Computed values

As measured, Fe2O3 (hematite (alpha, corundum type), R-3c) has an ionisation energy of 6.6 eV (film, photoelectron spectroscopy). With r²SCAN, we obtain for a Fe₂O₃(100) slab in Imm2, no. 44 an ionisation energy of 6.16 eV.

Calculations on Ga₂Cr(BO₃)₃ in C2/c, no. 15 with HSE yield a heat of formation of -2.30 eV/atom.

With DD-r2SCANH with spin-orbit coupling, we obtain for Ba₄Al₆O₁₂(O₂) in I-42m, no. 121 an offset of the lowest direct gap above the band gap computed with DD-r²SCANH of 0.04 eV.

Calculations on Zr₂TiC₃ in P-3m1, no. 164 with r²SCAN yield a V/N of 12.1 Å3/atom.